CuGaS2 (I-42d): theory against experiment

Lattice thermal conductivity at 300 K: calculated: Boltzmann equation in PET-MAD, on a structure that the potential relaxed and DFT didn't, by the Boltzmann equation in a learned potential 7.61 W/(m K) | lab: 9.3 W/(m K) (thermal conductivity, 295 K)